Formula & Symmetry & Case & expt. & Theory & Calculated energy gap [eV] \\
\hline
O$_{6}$Pb$_{2}$TiZr & Amm2 & - & - & AM05 & 2.18 \\
AlLi$_{2}$Rh & F$\bar{4}$3m & +1.2% uniaxial strain along [110] & - & SCAN & 0.00 \\
Cd$_{6}$SSe$_{3}$Te$_{2}$ & P3m1 & - & - & HSE03 & 0.00 \\
Ag$_{2}$S & Cmcm & - & Ag2S (α, P21/c): band gap = 0.9 eV (bulk, approximate value) & DFT-PBE & 0.91 \\
B$_{3}$GaN$_{3}$P & Pmm2 & at 4 GPa & - & rev-vdW-DF2 & 1.43 \\
La$_{3}$O$_{6}$Y & P3m1 & - & - & HSE06@PBE & 5.86 \\
Ge2Si & Imm2 & at 8 GPa & - & DFT-r2SCAN & 0.63 \\
α-AlLiO$_{2}$ & R$\bar{3}$m & -1.5% uniaxial strain along [0001], other dimensions held & - & DFT-PBE & 6.24 \\
CMoNTi & P3m1 & -1.2% biaxial strain in the (10-10) plane & - & DFT (LDA) & 0.00 \\
Ba$_{2}$O$_{6}$TiZr & P4/mmm & - & Ba2O6TiZr (alloy, Pm-3m): band gap = 3.3 eV (diffuse reflectance) & DFT-r2SCAN & 2.65 \\
CHfSiO6 & P1 & - & - & HSE06@PBE & 6.79 \\
ClPW & - & two-dimensional crystal, +4% biaxial strain in its plane & - & HSE06@PBE & 1.27 \\
Pd5In3 & Pbam & -1% biaxial strain in the (010) plane & - & DFT-PBE & 0.00 \\
Ag3AsSe3 & R3c & -1% biaxial strain in the (0001) plane & - & DFT-PBE & 0.75 \\
Hf$_{2}$NiPtSn$_{2}$ & R3m & +1.5% biaxial strain in the (0001) plane & - & GW (G0W0 from PBE) & 0.86 \\
As$_{3}$B$_{4}$Sb & P$\bar{4}$3m & - & - & DFT-HSE06 & 1.69 \\
C$_{2}$HfTa & R$\bar{3}$m & - & - & rev-vdW-DF2 & 0.00 \\
O$_{9}$Pb$_{3}$TiZr$_{2}$ & Amm2 & at 4 GPa & - & DFT-PBE & 2.71 \\
Cd$_{2}$PtZn & P4/mmm & - & - & rSCAN & 0.00 \\
trigonal CdSiMoO$_{6}$ & P312, no. 149 & - & - & GW (G0W0 from PBE) & 3.24 \\
Al$_{3}$C$_{3}$In & P$\bar{6}$m2 & +1% uniaxial strain along [0001], other dimensions held & - & DFT-r2SCAN & 0.00 \\
CGe$_{2}$OS & Cc & +1.5% biaxial strain in the (001) plane & - & PBE0@PBE & 3.02 \\
Cd2HgS3 & P3m1 & - & - & PBEsol0 & 1.61 \\
YSc2InN4 & I4/mmm & -4.5% uniaxial strain along [110] & - & HSEsol & 1.39 \\
Al8C3Si3 & C2/m & - & - & PW91 & 0.00 \\
Bi$_{3}$GeS$_{7}$Sb & P3m1 & - & - & rev-vdW-DF2 & 0.51 \\
ferberite (FeWO4) & P2/c & +1.5% shear strain between [100] and [010] & - & DFT-PBE & 0.00 \\
Al$_{2}$Ga$_{3}$N$_{6}$Sc & P31m & +1% biaxial strain in the (0001) plane & - & SCAN & 2.94 \\
CoFe$_{2}$Mn & P2/m & -2% biaxial strain in the (001) plane & - & DFT (LDA) & 0.00 \\
HfSiO4 & I-4m2 & - & HfSiO4 (amorphous): band gap = 6.0 eV & WC & 3.98 \\
BiKO$_{2}$ & R$\bar{3}$m & - & - & HSE06@PBE & 1.87 \\
ZrWAl6 & C2/m & +1% biaxial strain in the (001) plane & - & DFT-PBEsol & 0.00 \\